Within PBEsol, LiF (Fm-3m) (at 5 GPa) is found to have a calculated band gap of 9.75 eV. In experiments on LiF (Fm-3m) at ambient pressure, the band gap is 13.6 eV (direct, at zone centre).

ordered Ta0.5Nb1.5CN (Pmm2, #25) ((001) in-plane biaxial strain of +1%) was studied in PBEsol, where its volume equals 11.1 Å³/atom.

Within PBEsol, tetragonal SRO (I4/mcm, #140) is found to have a lattice constant a of 5.481 Å, a lattice constant c of 7.905 Å, a density of 6.619 g/cm³, a mean distance to the nearest neighbour of 2.084 Å, a shortest distance from O to its first shell of neighbours of 1.972 Å and a longest distance from O to its first shell of neighbours of 1.976 Å. In experiments on SrRuO3 (orthorhombic perovskite, Pnma), the density is 6518 kg/m³.

TiCrN2 (P4/mmm, #123) ((110) in-plane biaxial strain of +2.4%) was studied in optB86b-vdW, where its magnetic moment equals 0.62 μB/atom.

PdNi2Sn (Fm-3m) was studied in revPBE, where its calculated band gap equals 0.00 eV.

Within AM05, TiSi (titanium monosilicide) (Cmmm, #65) is found to have a lowest optical phonon at the zone centre (negative if imaginary) of 158.7 cm⁻¹.

HfSn (P2_13, #198) was studied in PBEsol, where its volume equals 21.9 Å³/atom. In the lab, it shows a volume of 21.88 Å³/atom (diffraction).

CsCl-type AgLi was studied in r2SCAN, where its density of states within about 0.2 eV of the Fermi level equals 0.272 states/eV per atom and its mean Fermi velocity equals 9.468 10⁵ m/s.

ordered GaP0.5As0.5 (Cm, #8) was studied in r2SCAN, where its electron effective mass equals 0.11 m_e.

NdOCl (neodymium oxychloride) (Cmme, #67) was studied in PBE, where its longest distance from O to its first shell of neighbours equals 2.338 Å.

Within PBE, a two-dimensional structure of AgBP2S6 (strained +0.75% along both in-plane axes) (remark: without LO-TO splitting) is found to have a highest zone-center phonon of 656 cm-1.

Within MACE-MPA-0 (machine-learned potential), Ti3Hf2C2N3 (Imm2, #44) (remark: without LO-TO splitting) is found to have a highest zone-center phonon of 615 cm-1.

Within revTPSS, A15 trivanadium silicide ((111) in-plane biaxial strain of +1%) is found to have a density of states within about 0.2 eV of the Fermi level of 1.478 states/eV per atom.

ordered NbS0.5Se1.5 (P3m1, #156) was studied in GFN1-xTB (tight binding) (remark: without LO-TO splitting), where its highest zone-center phonon equals 317 cm-1.

Within PET-OMat-S (machine-learned potential), CuCoS2 (R-3m, #166) is found to have a lowest optical phonon at the zone centre (negative if imaginary) of 29.31 cm⁻¹.

cubic CsPbBr3 (Pm-3m) was studied in PBEsol, where its calculated band gap equals 1.45 eV.